Simulation summary

Q: What does HSE03 give for Li2VTe2 in P-4m2?
A: The maximum local spin moment is 2.678 Bohr magnetons.

Q: What does PBE+D3(BJ) give for vanadium tin sulfide (VSnS4) in P3m1 (under biaxial strain of +1% in the (0001) plane, other dimensions fixed)?
A: The maximum local spin moment is 1.126 Bohr magnetons, the strain energy per atom is 1.813 meV per atom and the mean in-plane normal stress in the tension-positive convention is 1.587 GPa.

Task: estimate the r2SCAN result for potassium nickel hafnium fluoride (KNiHf2F11) in C2/m.
Answer: maximum local spin moment 1.800 Bohr magnetons

Q: What does PBE+U give for Cr7PtO12 in R-3?
A: The maximum local spin moment is 3.100 Bohr magnetons.

Q: What does PBE+U give for GdIr3Ga7 intermetallic in R-3c?
A: The maximum local spin moment is 6.910 Bohr magnetons.

Task: estimate the r2SCAN result for silver cobalt hafnium fluoride (AgCoHf2F11) in C2/m.
Answer: maximum local spin moment 2.800 Bohr magnetons

Task: estimate the PBE result for Ge3Cr2As4 in P63/mmc.
Answer: maximum local spin moment 2.850 Bohr magnetons

Q: What does PBE give for rosiaite-type NiO6Sb2?
A: The maximum local spin moment is 1.646 Bohr magnetons.
When NiO6Sb2 (P42/mnm) is measured, the ordered moment is 1.6 μB (for Ni, 1.5 K, neutron powder diffraction).

Q: What does LAK give for BiFeO6PbTi in Imm2 ((100)-plane biaxial strain: -1%)?
A: The maximum local spin moment is 4.059 Bohr magnetons.

Q: What does HSE06 give for monoclinic Fe3Se4 (AFM stacking of FM (010) layers)?
A: The maximum local spin moment is 3.127 Bohr magnetons.
When Fe3Se4 (C2/m) is measured, the ordered moment is 2.89 μB (for Fe, on one of the two iron sites, at 4.2 K, by neutron diffraction).

Task: estimate the PBE+U result for Cs2Ag3CrO4 in Ibam.
Answer: maximum local spin moment 2.030 Bohr magnetons

Q: What does PBE+U give for TlFeO2F2 in P-1?
A: The maximum local spin moment is 4.280 Bohr magnetons.

Task: estimate the PBEsol result for potassium silver iron fluoride (K2AgFeF6) in Fm-3m.
Answer: maximum local spin moment 4.069 Bohr magnetons

Task: estimate the PBE+U result for MnO5SiZn2 in P4/nmm.
Answer: maximum local spin moment 4.600 Bohr magnetons

Q: What does PBE+U give for BFeO3Rb in P212121?
A: The maximum local spin moment is 3.740 Bohr magnetons.

Task: estimate the HSE06 result for perovskite F3KNi.
Answer: maximum local spin moment 1.772 Bohr magnetons
When it is measured, the ordered moment is 2.2 μB (perovskite, for Ni).

Q: What does WC give for cesium cobalt chloride (CsCoCl3) in R-3m (remark: not the ground state)?
A: The maximum local spin moment is 2.419 Bohr magnetons.
Measurements on CsCoCl3 (phase not stated) find an ordered moment of 2.3 μB (single crystal, for Co, 4.2 K, neutron diffraction).

Q: What does PBE+U give for calcium indium manganese oxide (Ca3InMnO6) in C2/c?
A: The maximum local spin moment is 3.800 Bohr magnetons.

Task: estimate the PBE result for MnS in R-3m (+1.6% uniaxial strain along [0001]).
Answer: maximum local spin moment 4.046 Bohr magnetons, strain energy per atom 1.110 meV per atom and σ (uniaxial, tension positive) 1.529 GPa
Experiment gives unstrained MnS (α, Fm-3m) an ordered moment of 5 μB (for Mn, 4.2 K).

Task: estimate the r2SCAN result for potassium iron selenide (KFeSe2) in C2/c.
Answer: maximum local spin moment 3.222 Bohr magnetons
Experimentally, it has an ordered moment of 3 μB (for Fe, moment perpendicular to chain).

Q: What does r2SCAN give for B2CoGeO6 in R-3?
A: The maximum local spin moment is 2.730 Bohr magnetons.

Task: estimate the r²SCAN+rVV10 result for Br2MnO2Zr in Pmm2.
Answer: maximum local spin moment 4.480 Bohr magnetons

Q: What does r2SCAN give for cesium rubidium vanadium oxide (Cs2Rb6VO6) in P63cm?
A: The maximum local spin moment is 0.010 Bohr magnetons.

Task: estimate the PBEsol result for cobalt oxide (CoO) in R3m ((0001)-plane biaxial strain: -2%).
Answer: maximum local spin moment 1.970 Bohr magnetons and mean in-plane normal stress in the tension-positive convention -4.080 GPa
Measurements on unstrained CoO (rock salt, Fm-3m) find an ordered moment of 3.8 μB (for Co).

Task: estimate the PBEsol result for Mg3MnO4 in C2/m (+1.5% uniaxial strain along [001]).
Answer: maximum local spin moment 4.045 Bohr magnetons, strain energy per atom 1.735 meV per atom and σ (uniaxial, tension positive) 3.764 GPa

Task: estimate the r2SCAN result for copper chromium tantalum oxide (CuCrTaO4) in P4122.
Answer: maximum local spin moment 3.710 Bohr magnetons

Q: What does PBE give for VCo2Au intermetallic in P63mc?
A: The maximum local spin moment is 1.890 Bohr magnetons.

Q: What does PBE+U give for Ba2GdTl10In in Immm?
A: The maximum local spin moment is 7.020 Bohr magnetons.

Task: estimate the PBEsol result for titanium hafnium niobium oxide (TiHf2NbO8) in P2 (ε = +1.5% along [010], all other strain components zero).
Answer: maximum local spin moment 0.439 Bohr magnetons, strain energy per atom 2.121 meV per atom and σ (uniaxial, tension positive) 3.995 GPa

Q: What does PW91 give for thiospinel MnS4Sc2 (under uniaxial strain of +1.6% in the [001] direction)?
A: The maximum local spin moment is 4.194 Bohr magnetons.
When unstrained MnS4Sc2 (cubic spinel, Fd-3m) is measured, the ordered moment is 5.27 μB (single crystal, for Mn, 1.38 K, single-crystal neutron diffraction refinement).

Task: estimate the r2SCAN result for sodium iron vanadium fluoride (Na2FeVF7) in Ima2.
Answer: maximum local spin moment 3.830 Bohr magnetons

Task: estimate the PBE+U result for Rb2CuFeF6 in I4/mmm.
Answer: maximum local spin moment 4.340 Bohr magnetons